[DFT-r2SCAN] Cu2Be in I4/mmm, #139: intrinsic resistivity at 300 K = 4.1 uOhm cm
[mBEEF] C15b Ni4YMg: V/N = 13.9 Å3/atom
[DFT-PBEsol] Gd2N in R-3m: V/N = 21.0 Å3/atom
[DFT-PBEsol] LuTeCl in P4/nmm, #129: V/N = 23.4 Å3/atom
[DFT (LDA)] HfCs2Cl6 in Fm-3m, #225: minimum optical phonon frequency ω_min at the Γ point (imaginary modes negative) = 57.43 1/cm
[PET-OMat-S (machine-learned potential)] Al2SrC2 in P-3m1, #164, under biaxial strain of -1% in the (0001) plane: E_strain = 2.677 meV/atom, mean biaxial stress (tension positive) = -3.036 GPa
[DFT-r2SCAN] ZnCaBaCs2Se4 in Cm, #8: maximum phonon frequency at Γ (simulation cell) = 262.1 1/cm, mixing enthalpy with respect to C2/m Cs2BaZn2Se4 and C2/m Cs2BaCa2Se4 = 9.224 meV/atom
[DFT-HSE06] Na2LiI3Br6 in C2/m: calculated energy band gap = 2.24 eV
[SevenNet-l3i5 (machine-learned potential)] Pt4VMnTi2 in Cmmm, #65: V/N = 15.1 Å3/atom
[DFT-r2SCAN] CuGdO2 in P63/mmc, #194: C44 = 12.22 GPa, largest local spin magnetic moment μ_spin = 6.916 Bohr magnetons, VRH Poisson's ratio = 0.380
[HLE17] GaBiSeO6 in P312, #149, keeping the BiGaTeO6 lattice: calculated minimum direct band gap = 1.985 eV
[DFT-HSE06] B2 GaCo, [001]–[110] shear strain: +4.5%: N(E) within ~0.2 eV of E_F = 0.276 states/eV per atom, ⟨v_F⟩ = 4.117 10⁵ m/s, E_strain = 8.560 meV/atom, stress in shear = 5.417 GPa
[DFT-r2SCAN] PtBa3O4 in I4/mmm, #139, under biaxial strain of -1% in the (001) plane (remark: without LO-TO splitting): maximum zone-center phonon frequency (no LO-TO splitting) = 651 1/cm
[DFT-PBEsol] RhPdO2 in R-3m: ρ_ph(300 K) in the ab plane = 6.788 uOhm cm, c-axis electron-phonon resistivity at room temperature = 943.3 uOhm cm, electron-phonon coupling constant λ = 0.097, electron mean free path λ (300 K) = 25.77 nm; vs observed: resistivity = 10 μΩ cm (in the basal plane, 300 K, ion-beam-patterned bar)
[DFT-r2SCAN] chalcopyrite MgSiN2 in I-42d (remark: without LO-TO splitting): maximum zone-center phonon frequency (no LO-TO splitting) = 887 1/cm; vs observed: MgSiN2 (wurtzite-derived orthorhombic, Pna21): highest zone-centre phonon = 1026 cm⁻¹ (powder, Raman)
[GFN1-xTB (tight binding)] SiGe3 in R3m, +3% biaxial strain in the (0001) plane: minimum optical phonon frequency ω_min at the Γ point (imaginary modes negative) = 48.21 1/cm
[r²SCAN+SOC] SnAg2GeBr6 in R3, #146, -1.5% uniaxial strain parallel to [0001]: V/N = 32.3 Å3/atom
[MACE-MPA-0 (machine-learned potential)] Ta5Ti in C2/m, #12: minimum optical phonon frequency ω_min at the Γ point (imaginary modes negative) = 65.02 1/cm
[DFT-PBEsol] CdCa4SrTe6 in C2/m, #12: minimum optical phonon frequency ω_min at the Γ point (imaginary modes negative) = 42.53 1/cm, mean high-frequency relative permittivity = 7.676, direction-averaged n(0) = 2.771
[AM05+SOC] HgRb2Te in Fm-3m, #225: calculated energy band gap = 1.67 eV
[SevenNet-l3i5 (machine-learned potential)] PbSrC4N4S4 in C2, #5, keeping the BaPbC4N4S4 lattice: minimum optical phonon frequency ω_min at the Γ point (imaginary modes negative) = 36.60 1/cm
[DFT-PBEsol] In2NiCa in Cmcm, #63: N(E) within ~0.4 eV of E_F = 0.472 states/eV per atom
[PET-OMat-S (machine-learned potential)] YRuSi in P4/nmm: K_0 = 98 GPa
[PET-OMat-S (machine-learned potential)] MgTe in R3m, #160, under 2 GPa pressure: lattice thermal conductivity at room temperature, averaged over x, y and z = 6.289 W m-1 K-1, lattice thermal conductivity perpendicular to the c axis at room temperature = 6.333 W m-1 K-1, κ_L along the c axis at room temperature = 6.200 W m-1 K-1, isotopically pure lattice thermal conductivity κ_pure at room temperature, averaged over x, y and z = 6.460 W m-1 K-1